Computed values

Q: What does DD-RSH-CAM give for Se5 Te1 Zn6 (P3m1, no. 156)?
A: The theoretical largest eigenvalue gap in the neighborhood of the Fermi level is 1.764 eV and the theoretical HOMO-LUMO gap is 1.764 eV.

Task: estimate the HSE06 result for Ir2 P2 Sr1 (P32, no. 145).
Answer: theoretical largest eigenvalue gap in the neighborhood of the Fermi level 0.617 eV and theoretical HOMO-LUMO gap 0.617 eV

Q: What does SCAN0 give for LiH3N3C3O3Cl (R3m, no. 160)?
A: The theoretical largest eigenvalue gap in the neighborhood of the Fermi level is 7.518 eV and the theoretical HOMO-LUMO gap is 7.518 eV.

Q: What does HSE06 give for the Hf_Zr defect in zircon-type ZrSiO4 (1 in 8)?
A: The theoretical largest eigenvalue gap in the neighborhood of the Fermi level is 6.481 eV and the theoretical HOMO-LUMO gap is 6.481 eV.
Measurements on undoped ZrSiO4 (I41/amd) find a band gap of 7.1 eV (estimate from synchrotron-excited luminescence spectra).

Q: What does r²SCAN+D4 give for the Be_i^× defect in Be1 H1 Sb1 Sr1 (P3m1, no. 156) (72-atom cell) (remark: doubtful: the moment doesn't fit the electron count, so bands are partly filled on this k-mesh)?
A: The theoretical largest eigenvalue gap in the neighborhood of the Fermi level is 1.398 eV and the theoretical HOMO-LUMO gap is 0.000 eV.

Q: What does SOGGA give for wolframite-type nickel molybdate (remark: not the ground state)?
A: The theoretical largest eigenvalue gap in the neighborhood of the Fermi level is 0.334 eV and the theoretical HOMO-LUMO gap is 0.334 eV.
Experimentally, it has a band gap of 1.7 eV (polycrystal, 295 K, optical reflectance edge).

Q: What does r²SCAN+rVV10 give for Cd1 Hg1 S1 Se1 (Pm, no. 6)?
A: The theoretical largest eigenvalue gap in the neighborhood of the Fermi level is 0.286 eV and the theoretical HOMO-LUMO gap is 0.286 eV.

Task: estimate the HSE06 result for the V_Hg^× defect (next to 3 Se and 1 Te) in Cd4 Hg2 Se5 Te1 (Cm, no. 8) (36-atom cell) (remark: doubtful: the run may have ended in a false, metastable or unconverged electronic or spin state).
Answer: theoretical largest eigenvalue gap in the neighborhood of the Fermi level 0.957 eV and theoretical HOMO-LUMO gap 0.000 eV

Q: What does HSE06 give for the S_Cl defect in Ag1 Cl6 Fr2 Sc1 (I4/mmm, no. 139) (1 in 18)?
A: The theoretical largest eigenvalue gap in the neighborhood of the Fermi level is 2.849 eV, the theoretical HOMO-LUMO gap is 1.109 eV, the cell spin magnetic moment is 1 μB and the highest spin magnetic moment among all atomic sites is 0.512 μB.

Q: What does HSE06 give for the Cu_i^× defect in Cl2 K1 Tl1 (R-3m, no. 166) (28-atom cell)?
A: The theoretical largest eigenvalue gap in the neighborhood of the Fermi level is 4.063 eV and the theoretical HOMO-LUMO gap is 0.000 eV.

Q: What does HSE06+D3(BJ) give for Mo3 S3 Se2 Te1 (P1, no. 1)?
A: The theoretical largest eigenvalue gap in the neighborhood of the Fermi level is 1.321 eV and the theoretical HOMO-LUMO gap is 1.321 eV.

Q: What does HSE06 give for a neutral Se vacancy (next to 4 Mg) in Mg2Zn3SSe4 (R3m) (40-atom cell)?
A: The theoretical largest eigenvalue gap in the neighborhood of the Fermi level is 1.943 eV and the theoretical HOMO-LUMO gap is 1.943 eV.